{"formula": "monoclinic Al1 As3 Ga1 In3 N2", "sg": "#8", "xc": "BLYP", "theoretical bandgap [eV]": 0.0}
{"formula": "L12 VPd3", "xc": "PBE", "remark": "not the ground state", "DOS near EF (about ±0.2 eV) [states/eV per atom]": 1.221, "mean Fermi velocity ⟨vF⟩ [10⁵ m/s]": 2.218, "DOS spin polarization near EF [%]": 87.67, "VRH shear modulus G [GPa]": 83.24, "Hill Young's modulus EH [GPa]": 216.3, "C11 [GPa]": 253.7, "observed": "VPd3 (I4/mmm): shear modulus = 75.5 GPa (ultrasonic sound velocities at 10 MHz)"}
{"formula": "monoclinic O3 Y2", "sg": "#11", "case": "+1.5% biaxial strain parallel to (010), zero out-of-plane strain", "xc": "r2SCAN", "mean nearest-neighbour (NN) spacing [angstrom]": 2.268, "shortest O nearest-neighbour distance [angstrom]": 2.219, "maximum first-shell O–neighbour separation r_max [angstrom]": 2.759}
{"formula": "rhombohedral F1 P1 Zn2", "sg": "#166", "xc": "r2SCAN", "DOS near EF (about ±0.2 eV) [states/eV per atom]": 0.153, "mean Fermi velocity ⟨vF⟩ [10⁵ m/s]": 5.047}
{"formula": "rhombohedral ordered GaP0.5As0.5", "sg": "#160", "case": "ordered R3m structure with 12% unlike-atom pairs", "xc": "PBE", "atomic volume [Å³/atom]": 22}
{"formula": "rhombohedral Cd1 In1 O4 Sc1", "sg": "#160", "xc": "HSE06", "theoretical bandgap [eV]": 2.8}
{"formula": "trigonal Ag1 Mg1", "sg": "#156", "xc": "LAK", "remark": "doubtful: it includes the strain energy of another functional's geometry", "enthalpy of formation [eV per atom]": 0.0, "observed": "Ag1 Mg1 (Pm-3m): formation enthalpy = -9.2 kcal/mol (298 K)"}
{"formula": "zinc-blende GaAs", "sg": "F-43m", "case": "+2% biaxial strain in the (110) plane, other dimensions held", "xc": "GFN1-xTB (tight binding)", "remark": "without LO-TO splitting", "ω_max(Γ) [cm-1]": 202, "observed": "unstrained GaAs (F-43m): highest zone-centre phonon = 268.2 cm⁻¹ (far-infrared ellipsometry)"}
{"formula": "trigonal Mo1 S3 Te1 W1", "sg": "#156", "xc": "rev-vdW-DF2", "theoretical Eg^dir [eV]": 0.924}
{"formula": "orthorhombic Bi1 O6 Sc1 Sn2", "sg": "#44", "xc": "PBE", "ρ [g/cc]": 6.338, "mean nearest-neighbour (NN) spacing [angstrom]": 2.085, "unit cell dimension a [angstrom]": 5.973, "length of lattice vector b [angstrom]": 8.248, "unit-cell parameter c [angstrom]": 6.247, "Sn-site bond length averaged over the 3 nearest neighbours [angstrom]": 2.291}
{"formula": "α-MoTe2", "case": "ε_[11-20] = -1%, uniaxial", "xc": "vdW-DF-cx", "theoretical Eg^dir [eV]": 1.023, "observed": "unstrained MoTe2 (P63/mmc): smallest direct gap = 1.06 eV (spectroscopic ellipsometry)"}
{"formula": "Co1 O2", "case": "atomically thin sheet, +1.6% in-plane uniaxial strain perpendicular to the shortest lattice vector", "xc": "WC", "DOS near EF (about ±0.2 eV) [states/eV per atom]": 0.672, "DOS spin polarization near EF [%]": -86.01, "largest local spin magnetic moment μ_spin [Bohr magnetons]": 0.745}
{"formula": "wurtzite InN", "sg": "P63mc", "xc": "GFN1-xTB (tight binding)", "VRH shear modulus G [GPa]": 28.55, "Hill Young's modulus EH [GPa]": 76.22, "C11 [GPa]": 118.8, "C12 [GPa]": 56.96, "C13 [GPa]": 52.32, "C33 [GPa]": 130.8, "observed": "C12 = 104 GPa (wurtzite, 300 K); InN (P63mc): C11 = 225 GPa (film, grazing-incidence inelastic x-ray scattering), C13 = 108 GPa (film, grazing-incidence inelastic x-ray scattering), C33 = 265 GPa (film, grazing-incidence inelastic x-ray scattering)"}
{"formula": "trigonal ordered NbS0.25Se1.75", "sg": "#156", "case": "(0001)-plane biaxial strain: -2%", "xc": "GFN1-xTB (tight binding)", "DOS near EF (about ±0.4 eV) [states/eV per atom]": 1.051, "energy difference ΔE with respect to the unstrained lattice [meV/atom]": 4.116, "mean biaxial stress (tension positive) [GPa]": -2.232}
{"formula": "tetragonal Ni1 W1", "sg": "#123", "case": "(001)-plane biaxial strain: +0.8%", "xc": "PBEsol", "lowest q = 0 optical phonon frequency ν_opt (minus sign if imaginary) [cm-1]": 173.4}
{"formula": "monoclinic Al5 In1 P6", "sg": "#8", "xc": "HSE06@PBE", "theoretical Eg^dir [eV]": 2.640}
{"formula": "hexagonal Li1 Nb1 O2", "sg": "#194", "xc": "PBE", "harmonic mean of the directional hole effective masses [m0]": 0.624}
{"formula": "TiSiO4", "sg": "P63", "xc": "PBE", "remark": "doubtful: it includes the strain energy of another functional's geometry", "enthalpy of formation [eV per atom]": -2.9}
{"formula": "orthorhombic O5 Te2 Zn1", "sg": "#60", "xc": "r2SCAN", "lowest q = 0 optical phonon frequency ν_opt (minus sign if imaginary) [cm-1]": 38.23}
{"formula": "In2GaAlS6", "sg": "P-6m2", "case": "at 0.5 GPa", "xc": "HSE06@PBE", "theoretical bandgap [eV]": 1.1}
{"formula": "trigonal ordered MoS0.25Se1.75", "sg": "#156", "case": "(0001)-plane biaxial strain: -1%", "xc": "HSE06@PBE", "theoretical Eg^dir [eV]": 1.717}
{"formula": "Al2PAs", "sg": "P3m1", "xc": "PBEsol", "remark": "without LO-TO splitting", "ω_max(Γ) [cm-1]": 458}
{"formula": "KAgBrI", "sg": "R3m", "xc": "PBE", "electron effective mass m* [m0]": 0.29}
{"formula": "TiBiSc2O6", "sg": "R3", "xc": "PET-OMat-S (machine-learned potential)", "bulk modulus B0 [GPa]": 131}
{"formula": "InAlSb2", "sg": "P-4m2", "xc": "PET-OMat-S (machine-learned potential)", "C44 [GPa]": 29.68, "ν (Hill average)": 0.278, "empirical Vickers hardness estimate [GPa]": 3.383, "isotropic aggregate VP [km/s]": 3.889, "transverse acoustic velocity vT in polycrystalline form [km/s]": 2.156, "Debye characteristic temperature from elastic data [K]": 222.5}
{"formula": "tetragonal Fe2 O6 Te1", "sg": "#136", "case": "(100)-layered antiferromagnetic order", "xc": "PBE", "largest local spin magnetic moment μ_spin [Bohr magnetons]": 3.627, "observed": "Fe2 O6 Te1 (P42/mnm): ordered moment = 4.19 μB (for Fe, 4.2 K)"}
{"formula": "orthorhombic Al2 As3 Ga1", "sg": "#63", "xc": "PBE", "atomic volume [Å³/atom]": 23}
{"formula": "rhombohedral ordered Hf0.5Zr0.5O2", "sg": "#166", "xc": "r2SCAN+rVV10", "theoretical bandgap [eV]": 4.0}
{"formula": "rhombohedral Ge1 Si6", "sg": "#160", "xc": "PBE", "harmonic mean of the directional hole effective masses [m0]": 0.215}
{"formula": "orthorhombic Al1 As1 In3 P3", "sg": "#39", "case": "ε_[010] = -1%, uniaxial", "xc": "PBEsol", "maximum first-shell In–neighbour separation r_max [angstrom]": 2.620, "average transverse strain [%]": 0.278}
{"formula": "trigonal Ca1 H8 Mg2 Sr1", "sg": "#164", "xc": "PBE", "electron effective mass m* [m0]": 0.64}
{"formula": "rhombohedral Li1 Na1 Nb2 O6", "sg": "#146", "xc": "PBEsol", "electron effective mass m* [m0]": 1.29}